Simulation summary

Crystal, Symmetry, Functional, Volume [Å³/atom], measured
Cu2CaSi, R-3m, PET-OMAD-S (machine-learned potential), 17.5, -
SnWTaHf, Pm, DFT-PBEsol, 18.9, -
GaIn2As2Sb, I-4m2, DFT-r2SCAN, 28.6, -
HgTl2Br4, C2/m, DFT-PBEsol, 32.9, -
Al4PAs2Sb, I-4, optB88-vdW, 24.8, -
CuPt5, C2/m, MEAM (force field), 14.6, -
Ti3Pd4In2, P-3m1, DFT-r2SCAN, 16.5, -
linzhiite (iron disilicide), -, DFT-PBEsol, 12.2, volume = 12.47 Å³/atom (diffraction)
Sn2InMg7, I4/mmm, DFT-PBEsol, 24.2, -
RuCaC, P4/nmm, DFT-HSE06, 19.1, -
Ga5Ir2Ba, C2/m, MACE-MPA-0 (machine-learned potential), 21.0, -
GeSiO4, Cc, DFT-r2SCAN, 14.6, -